Cd2SnMgO4 (space group Pmm2, #25) was studied in PBE0@PBE, where its calculated bandgap equals 2.1 eV.
Within MACE-MPA-0 (machine-learned potential), TaIrAl2 (space group I-4m2) is found to have an elastic stiffness constant C44 of 59.32 GPa, a VRH Poisson's ratio of 0.373, a longitudinal sound velocity vl (polycrystalline) of 4.991 km s⁻¹, a shear sound speed (polycrystalline) of 2.245 km s⁻¹ and a Debye temperature from elastic wave velocities of 303.3 K.
Within DFT (PBE), YTaS4 (space group C2/c, #15) is found to have a calculated minimum direct energy gap of 0.668 eV.
Within DFT (PBEsol), trigonal BaSi2 is found to have a lowest zone-centre optic mode frequency (negative when imaginary) of 143.8 cm^-1.
Within DFT (PBE), LaAlPb (space group I41md, #109) is found to have a density of 7.254 g/cc, a nearest-neighbor distance averaged over all atoms of 2.953 Å, a lattice parameter a of 4.581 Å, a c-axis length of 16.28 Å and a ⟨dNN⟩ (Pb site, 3-fold coordination) of 2.679 Å.
Cu2Sb-type MnAlGe was studied in SevenNet-l3i5 (machine-learned potential), where its atomic volume equals 15 A^3/atom. Experiment gives MnAlGe (P4/nmm) a volume of 15.15 Å³/atom (diffraction).
hexagonal CuSe (at a pressure of 2.5 GPa) was studied in DFT (PBE), where its average DOS within approximately ±0.4 eV of the Fermi level equals 0.362 states/eV per atom.
Within PET-OMat-S (machine-learned potential), CoF2 (space group P42/mnm) (-4.5% biaxial strain in the (001) plane) is found to have an energy relative to the unstrained structure of 22.48 meV per atom and an avg. in-plane stress (+ = tension) of -6.935 GPa.
HfSn3Se8 (space group I-42m, #121) was studied in r2SCAN meta-GGA, where its density equals 6.263 g/cc, its nearest-neighbor distance averaged over all atoms equals 2.624 Å, its lattice parameter a equals 6.402 Å, its c-axis length equals 15.09 Å and its ⟨dNN⟩ (Se site, 2-fold coordination) equals 2.637 Å.
Within PET-OMAD-S (machine-learned potential), TaVN2 (space group Imm2, #44) (-4.5% strain applied along the [010] axis) is found to have an atomic volume of 9 A^3/atom.
Within HSEsol, In2O3 (space group R-3, #148) is found to have a calculated bandgap of 2.6 eV. Experiment gives In2O3 (cubic, Ia-3) a band gap of 2.8 eV.
Within LAK, Sr2HfTaO6 (space group P4/mmm) is found to have an average DOS within approximately ±0.2 eV of the Fermi level of 0.219 states/eV per atom.
Within r²SCAN+rVV10, AlBNAs (space group R3m, #160) is found to have a lattice parameter a of 2.984 Å, a c-axis length of 39.67 Å, a density of 4.127 g/cc, a nearest-neighbor distance averaged over all atoms of 1.884 Å, a d_min(Al–first shell) of 1.830 Å and a longest Al–X distance (X = first-shell neighbor) of 1.927 Å.
Within SevenNet-0 (machine-learned potential), HfZrGe2O8 (space group I-4) is found to have a formation enthalpy of -2.6 eV/atom.
KLaNBr (space group R3m, #160) (biaxial ε∥ = +0.8%, (11-20) plane) was studied in DFT (PBEsol), where its avg. in-plane stress (+ = tension) equals 0.614 GPa.
rock-salt GaN (space group Fm-3m) (-4.5% biaxial strain in the (001) plane) was studied in DFT (PBE) (remark: without LO-TO splitting), where its maximum zone-center phonon frequency (no LO-TO splitting) equals 406 cm^-1. Measurements on unstrained GaN (F-43m) find a highest zone-centre phonon of 552 cm⁻¹.
GeBi3SbTe7 (space group P3m1, #156) (-1.2% strain applied along the [11-20] axis) was studied in DFT-LDA, where its calculated bandgap equals 0.3 eV.
Within r2SCAN meta-GGA, a two-dimensional crystal of HfZrSe4 (uniaxially strained by +3% along a shortest lattice vector) is found to have a directional harmonic mean hole mass ⟨1/mh*⟩⁻¹ of 0.185 mₑ.
Within r²SCAN+D3(BJ), KLiSe (space group P4/nmm, #129) (+1.6% strain applied along the [100] axis) is found to have an energy relative to the unstrained structure of 0.906 meV per atom and a uniaxial stress σ (positive in tension) of 0.761 GPa.
FeAl2F9 (space group P-3m1, #164) was studied in DFT (PBE), where its total magnetic moment per atom equals 0.4 Bohr magnetons per atom.
Ru5Ir (space group P-6m2, #187) (uniaxial [1-100] strain of +2.4%, laterally clamped) was studied in DFT (PBEsol), where its calculated bandgap equals 0.0 eV.
Within GW (G0W0 from PBE), MgZnO2 (space group P4/mmm, #123) (-2.4% strain applied along the [110] axis) is found to have a calculated bandgap of 2.9 eV. When MgZnO2 (alloy, P63mc) is measured, the band gap is 4.5 eV (film).
InGa3O6 (space group Cm, #8) (biaxial ε∥ = +3%, (010) plane) was studied in DFT (PBE), where its atomic volume equals 12 A^3/atom.
Ir2PtNiSi4 (space group Pm, #6) (biaxial ε∥ = -3%, (001) plane) was studied in DFT (PBEsol), where its longest Si–X distance (X = first-shell neighbor) equals 2.702 Å and its strain component in the direction normal to (001) equals 2.878 %.